DFT results

PBE+D3(BJ) run on InGa3Se4 in P3m1, +1.5% uniaxial strain along [11-20], other dimensions held finished: calculated band gap Eg = 0.4 eV
PBEsol run on Ni2AuInBi in P3m1 finished: calculated band gap Eg = 0.0 eV
HSE06@PBE run on NbSe₂Br₂ in C2/m, +3.6% (001) biaxial strain finished: calculated band gap Eg = 1.2 eV
PBE+D3 run on SnIn₄Cu₃ in P4mm finished: calculated band gap Eg = 0.0 eV
r2SCAN run on Cs₄SeS₄ in P4̄3m, +4.5% biaxial strain in (111), no Poisson relaxation finished: calculated band gap Eg = 1.6 eV
r2SCAN run on TiMg₂SiO₆ in R3 finished: calculated band gap Eg = 3.9 eV
PBEsol run on ZrSnSe₂Te₂, 2D sheet, under an in-plane biaxial strain of +2.4% finished: calculated band gap Eg = 0.0 eV
PW91 run on RbFe2Bi2 in I4/mmm, spins alternating (100) planes finished: calculated band gap Eg = 0.0 eV
HSE06@PBE run on HfSeO, 2D sheet, under an in-plane biaxial strain of +0.5% finished: calculated band gap Eg = 2.0 eV
PBE run on PdBrI in R3m, on the lattice of NiBrI finished: calculated band gap Eg = 0.0 eV
HSE06@PBE run on GaInO₃ in R32, -1.5% (101̄0) biaxial strain finished: calculated band gap Eg = 3.0 eV [observed: unstrained GaInO3 (β-Ga2O3 type, C2/m): band gap = 3.3 eV (approximate)]
GFN1-xTB (tight binding) run on ordered W₀.₂₅Mo₀.₇₅S₂ in Imm2, [100] axis strained uniaxially by +1.5% finished: calculated band gap Eg = 1.4 eV
PBE0@PBE run on Mg₂CaSb₂ in P3̄m1 finished: calculated band gap Eg = 2.0 eV
LDA run on ordered Hg₀.₅Zn₀.₅S in P3m1 (remark: doubtful: the gap is so narrow that the bands may be crossed or inverted) finished: calculated band gap Eg = 0.1 eV
HSE06 run on In₆P₃As₂Sb in P4̄m2 finished: calculated band gap Eg = 0.7 eV
vdW-DF-cx run on Nb3MoS8 in P-6m2 finished: calculated band gap Eg = 0.0 eV
PBEsol run on ordered PbHgSe₀.₅S₀.₅Te in Pmm2, in the Cd₂Hg₂SeSTe₂ lattice finished: calculated band gap Eg = 0.0 eV
HSE06 run on CuBiBr2I2 in P2/m, at 6 GPa finished: calculated band gap Eg = 0.9 eV
HSE06@PBE run on Al4SbAs3 in P-43m, +1.5% biaxial strain in the (001) plane finished: calculated band gap Eg = 1.2 eV
TASK run on elpasolite YLiCs₂Cl₆ in Fm3̄m, [001] axis strained uniaxially by -0.8% finished: calculated band gap Eg = 6.5 eV [observed: unstrained YLiCs2Cl6 (Fm-3m): band gap = 7.5 eV (estimate from optical spectroscopy)]
r2SCAN run on CdPbS₂ in P4/mmm finished: calculated band gap Eg = 0.0 eV
HSE06@PBE run on Pb2ZrHfO6 in R3m finished: calculated band gap Eg = 4.1 eV
r2SCAN run on ZrSSe, 2D sheet finished: calculated band gap Eg = 0.9 eV
PBEsol run on ScInO3 in R3c finished: calculated band gap Eg = 2.9 eV
r2SCAN+D3(BJ) run on stishovite (SiO2) in P42/mnm finished: calculated band gap Eg = 6.4 eV [observed: optical gap = 8.75 eV (single crystal, 290 K, optical absorption threshold)]
B3LYP run on AlScBi₂O₆ in P6̄m2 finished: calculated band gap Eg = 2.8 eV
HSE06@PBE run on NbPb₂LaO₆ in Amm2 finished: calculated band gap Eg = 4.0 eV
RPBE run on AlGaInSb₃ in Cm, initial structure: Cm (No. 8), variant 1 finished: calculated band gap Eg = 0.2 eV
HSEsol run on GeTe in Fm3̄m, in the MnTe lattice finished: calculated band gap Eg = 0.0 eV [observed: unstrained GeTe (R3m): optical gap = 0.8 eV (crystalline, approximate absorption edge, probably Burstein-shifted above the true gap)]
PBE+D3 run on ordered AlSe₀.₅S₀.₅ in P6̄m2, in the Ga₂SeS lattice finished: calculated band gap Eg = 1.0 eV
GW (G₀W₀@PBE) run on Li6NBr3 in I4/m, started as Cm finished: calculated band gap Eg = 3.7 eV
r2SCAN run on ordered Ba₀.₅Sr₀.₅F₂ in R3̄m finished: calculated band gap Eg = 7.4 eV